Computed values

Sr2TiRuO6 in I4/m (-0.5% biaxial strain in the (001) plane) was studied in DFT (PBE), where its volume equals 12 Å³/atom.
Within DFT (PBEsol), ordered Si1.5Ge0.5C in Cm, monoclinic (-2.4% biaxial strain in (001), no Poisson relaxation) (remark: doubtful) is found to have an energy relative to the unstrained cell of 17.43 meV/atom.
Within SCAN, LaNi2P2 in I4/mmm, tetragonal (-1% [110] uniaxial strain) (remark: doubtful: it relaxed to a cell whose proportions differ from the given one's by over 8%) is found to have a volume of 16 Å³/atom. Experimentally, unstrained LaNi2P2 (I4/mmm) has a volume of 15.47 Å³/atom (diffraction).
Within DFT (PBEsol), CuInB2C2 in P-3m1, trigonal (3 GPa) is found to have a density of states within about 0.2 eV of the Fermi level of 0.189 states/eV per atom.